Computed values

CuAl2-type BFe2 | optB88-vdW | spin contribution to the Fe magnetic moment: 1.85 μB [lab value: ordered moment = 1.9 μB (tetragonal CuAl2-type, for Fe)]
antifluorite K2S, cell and ions relaxed in r2SCAN+rVV10 | CAM-B3LYP | theoretical min. direct gap: 6.24 eV
shandite Co3S2Sn2 | DFT (PBE) | longitudinal sound velocity: 4.97 km/s | shear-wave speed: 2.81 km/s | Debye temp.: 369 K
tetragonal Ni3P (#82) | r2SCAN meta-GGA | net spin moment: 0.0 μB/atom
CrB-type SiY | PET-OMat (a learned potential that was trained on PBE), at its own relaxed structure and not DFT's | cell volume per atom: 22 Å3/atom
neodymium orthoferrite (FeNdO3) | r²SCAN+D4 (remark: 4f moments left out) | spin contribution to the Fe magnetic moment: 3.80 μB [lab value: ordered moment = 4.6 μB (orthorhombic perovskite, for Fe, neutron diffraction)]
rock-salt HfN (Fm-3m) | RPBE | isotropic shear modulus: 145 GPa | polycrystalline Young's modulus E: 364 GPa | ν_iso: 0.259 | elastic constant C11: 538 GPa | elastic constant C12: 108 GPa | elastic constant C13: 108 GPa [lab value: shear modulus = 141 GPa (isotropic average), Young's modulus = 420 GPa (ceramic, 298 K, 5% porosity), Poisson's ratio = 0.25 (cubic), C11 = 679 GPa (295 K, neutron scattering), C12 = 119 GPa (rock salt)]
orthorhombic Br3CsPb | vdW-DF-cx | elastic constant C33: 16.7 GPa | elastic constant C44: 5.7 GPa | elastic constant C66: 6.9 GPa
cubic KO6Os2 (#227) | r2SCAN meta-GGA | spin contribution to the Os magnetic moment: 0.70 μB
orthorhombic S3SnZr (#62) | HSEsol (remark: the highest of several in any direction) | νLO(Γ): 350 1/cm
cubic Laves phase GdRh2 | r2SCAN meta-GGA | spin contribution to the Gd magnetic moment: 7.13 μB
orthorhombic CCsNS (#62) | vdW-DF2 | unit-cell edge length a: 8.206 Å | unit-cell edge length b: 6.381 Å | length of lattice vector c: 8.450 Å [lab value: a = 7.978, b = 6.332, c = 8.332 Å (diffraction, on the paper's own axes)]
tetragonal InPS4 (#82) | SCAN | cell volume per atom: 25 Å3/atom [lab value: volume = 23.87 Å³/atom (diffraction)]
perovskite GdO3Sc | B3LYP | heat of formation: -3.8 eV per atom
scheelite-type GeHfO4 | rVV10 | isotropic shear modulus: 93.4 GPa | polycrystalline Young's modulus E: 245 GPa | ν_iso: 0.310 | elastic constant C11: 396 GPa | elastic constant C12: 163 GPa | elastic constant C13: 131 GPa
KPb2Cl5 (P21/c) | BEEF-vdW | elastic constant C33: 34.4 GPa | elastic constant C44: 10.3 GPa | elastic constant C66: 11.0 GPa